Calculations on the NiFeB2 (010) surface in No. 38 (7.3 Å thick layer) with PBE yield a density of states within about 0.2 eV of the Fermi level of 0.558 states/eV per atom, a spin polarisation near the Fermi level of -15.02 % and a largest spin moment on one atom of 2.087 μB.
Calculations on the ZnMn2S3 (001) surface in No. 71 (21.4 Å thick layer) with LDA (remark: not the ground state; doubtful: it includes the strain energy of another functional's geometry) yield a surface energy of 0.98 J/m2.
With PET-MAD-S 1.6 (machine-learned potential), we obtain for the WNb (010) surface in No. 65 (11.4 Å thick layer) a surface energy of 2.80 J/m2.
Calculations on the ZnS (11-20) surface in No. 160 (3.8 Å thick layer) with PBEsol+D3(BJ) yield an electron affinity of 2.64 eV. Experiment gives ZnS (phase not stated) an electron affinity of 3.9 eV (300 K).
With optB88-vdW, we obtain for the point defect Vac_Sb[0] (site 1 of 2) in Al7P3As2Sb2 in No. 160 (simulation box of 56 atoms) (remark: doubtful) a net spin moment of the cell of 0.979 μB.
Calculations on GaAl3As4 in No. 221 with PBE (remark: doubtful: it includes the strain energy of another functional's geometry) yield an energy of mixing from AlAs and GaAs in the Fm-3m structure of 3.005 meV/atom.
With PBEsol, we obtain for the Hg2STe (11-20) surface in No. 160 (4.4 Å thick layer) a surface energy of 0.11 J/m2.
With PBEsol, we obtain for the TiSi2-type TiGe2 (001) surface (8.7 Å thick layer) a work function of 4.10 eV.
With PBEsol, we obtain for the (11-20) surface of HfSiC2 in R3m (9.9 Å film) (remark: doubtful: it includes the strain energy of another functional's geometry) a surface energy of 1.58 J/m2.
With PBE, we obtain for InAlSc6N8 in No. 6 a mean distance from In to its 6 nearest neighbours of 2.301 Å and a mean distance from Al to its 6 nearest neighbours of 2.180 Å.
Calculations on the (110) surface of Heusler TiCo2Sn in Fm-3m (6.5 Å film) with PBE yield a density of states within about 0.2 eV of the Fermi level of 0.648 states/eV per atom, a spin polarisation near the Fermi level of 2.37 % and a largest spin moment on one atom of 0.491 μB.
With HSE06@PBE, we obtain for the HfSnS3 (010) surface in No. 62 (5.5 Å thick layer) an ionization energy of 6.19 eV.
Calculations on the (100) surface of TiCoNiSi6 in I4mm (7.3 Å film) with PBE yield a density of states within about 0.2 eV of the Fermi level of 0.427 states/eV per atom.
With PBEsol, we obtain for Ag2Ga2Se3S in C2 a formation energy of -0.44 eV/atom.
With rev-vdW-DF2, we obtain for the point defect Ge_P in BPS4 in No. 23 (biaxial ε∥ = +2.4% on (001), 25% Ge) a lattice constant a of 5.394 Å, a lattice constant b of 5.733 Å, a mean distance from the doped site to its 4 nearest neighbours of 2.227 Å and a change in volume per atom of 0.249 %.
Calculations on VCoSi in F-43m with r2SCAN yield a volume of 13.0 Å³/atom. In experiments on VCoSi (Pnma), the volume is 12.23 Å³/atom (293 K, diffraction).